Computed values

TaSnS2 (P63/mmc, hexagonal), Se(S), 1 out of 16
functional: r2SCAN
lattice constant a: 3.335 Å
lattice constant c: 17.63 Å
mean distance from the doped site to its 3 nearest neighbours: 2.579 Å
change in volume per atom: 0.769 %

Au6Ag (C2/m, monoclinic)
functional: PBEsol
energy of formation: 0.0 eV/atom

HfZrSnS6 (P3m1), Bi substituting for Zr, 1 in 4
functional: PBE+D3(BJ)
lattice constant a: 3.661 Å
lattice constant c: 17.25 Å
mean distance from the doped site to its 6 nearest neighbours: 2.688 Å
change in volume per atom: 1.330 %

(001) m-HfO2 surface, slab thickness = 7.8 Å
functional: HSE03
remark: doubtful: the cells may differ in a second way, such as a distortion that only some of them made, so their differences needn't come from the stated change
calculated band gap: 5.5 eV
measured: bulk HfO2 (P21/c): band gap 5.9 eV

K8Sb5P (Cm, monoclinic)
functional: PBE+D3(BJ)
volume: 37 Å³/atom

AlBP2 (Imm2)
functional: LDA
calculated band gap: 0.0 eV

TaTiSi2, slab cut parallel to the (010) plane, thickness ≈ 10 Å, indices referred to the ordered cell, Nb substituted for the outermost Ta
functional: LDA
work function: 4.3 eV

Hf2ZrS3Se3 (P3m1, trigonal), neutral Se(Hf) (next to 3 S and 3 Se), 36 atoms per supercell
functional: HSEsol
calculated widest gap near the Fermi level: 0.613 eV
calculated gap between filled and empty levels: 0.613 eV

(11-20) YAlO3 surface (R-3c, rhombohedral), slab thickness = 10.6 Å
functional: PBEsol
ionization energy: 6.5 eV

LaBi2O4Cl (P4/mmm), neutral La-on-Bi antisite, 32-atom cell
functional: r2SCAN
mean outward shift of the defect site's first shell of neighbours: 0.062 Å
largest shift of a host atom: 0.169 Å

Be2CdZnSe4 (Cm, monoclinic)
functional: r2SCAN
hole mass (harmonic mean over directions): 0.402 m_e

(010) GdYGe2 surface (Amm2, orthorhombic), slab thickness = 4.3 Å
functional: PBEsol+U
remark: doubtful
density of states within about 0.2 eV of the Fermi level: 0.657 states/eV per atom
spin polarisation near the Fermi level: -3.67 %

Na2CdSiO4 (Pmm2)
functional: PBEsol
volume: 11 Å³/atom

NaYF4 (R-3m), Ti substituting for Y, 1 in 4
functional: HSEsol
calculated widest gap near the Fermi level: 3.890 eV
calculated gap between filled and empty levels: 2.454 eV
net spin moment of the cell: 1 μB
largest spin moment on one atom: 0.914 μB

(001) NaCl-type AgCl surface, slab thickness = 21.8 Å
functional: PBEsol
calculated smallest direct gap: 2.186 eV
measured: bulk AgCl (Fm-3m): smallest direct gap 5.1 eV (roughly, at an unstated temperature, from the absorption edge)

GeSi4C4Sn (P3m1, trigonal), neutral V(C) (site 3 of 4), pure-element reservoirs, 30-atom supercell
functional: PBE
defect formation energy: 2.8 eV

B3N2P (P3m1, trigonal), C(N) (site 2 of 2), 1 out of 8
functional: GFN1-xTB (tight binding)
density of states within about 0.4 eV of the Fermi level: 0.047 states/eV per atom

HfZr2TiO8 (I-4), neutral O vacancy (3-fold site), 24-atom cell, from the pure elements
functional: PBE
remark: doubtful: it includes the strain energy of another functional's geometry
defect formation energy: 5.5 eV

CoPtRhCuAl8 (Cmmm)
functional: AM05
density of states within about 0.4 eV of the Fermi level: 0.421 states/eV per atom

(11-20) RuCo3Ni2 surface (P3m1, trigonal), slab thickness = 7.6 Å
functional: PBEsol
surface energy: 2.9 J/m2

α-cristobalite GeO2
functional: PBE0@PBE
calculated band gap: 6.1 eV
measured: GeO2 (rutile, P42/mnm): band gap 4.68 eV (10 K, optical absorption)

MoSeTe (P-3m1, trigonal), atomically thin sheet, 2-layer stack
functional: PBE+SOC
electron affinity: 4.4 eV

Cd3HgS3Se (P3m1, trigonal), neutral Se(i), 32 atoms per supercell
functional: r2SCAN
largest shift of a host atom: 1.258 Å

GaN (R-3m, rhombohedral)
functional: PET-OMat-S (machine-learned potential)
energy of formation: 0.0 eV/atom
measured: GaN (P63mc): formation enthalpy -37.7 kcal/mol (N2 equilibrium pressure)